- MgLaGa (P-62m): DFT-PBEsol volume 24.7 Å³ per atom [lab value: volume 25.56 Å³/atom (diffraction)]
- K2NaCl3 (P-3m1), P3m1 order with 17% unlike pairs: DFT-PBE theoretical band gap 4.85 eV
- IrPdSi4 (R-3m), at 2 GPa: DFT-PBEsol theoretical band gap 0.00 eV
- Hg2SeTe (R3m): DFT-PBE lowest optical phonon at the zone centre (negative if imaginary) 19.21 cm⁻¹
- Mo2SeTe3 (P3m1): rev-vdW-DF2 (remark: doubtful: it includes the strain energy of another functional's geometry) formation energy -0.29 eV per atom
- beta-quartz GeO2 (P6_222): DFT-r2SCAN volume 16.3 Å³ per atom [lab value: GeO2 (P42/mnm): volume 9.26 Å³/atom (diffraction)]
- MnZnS2 (Cm), -1% (010) biaxial strain: DFT-PBEsol longest distance from Zn to its first shell of neighbours 2.321 Å, strain normal to the (010) plane 0.958 %
- Al2Se2ClBr (Pmm2), -2.4% biaxial strain in the (001) plane: PBE+D3(BJ) (remark: without LO-TO splitting) highest zone-center phonon frequency 397 cm⁻¹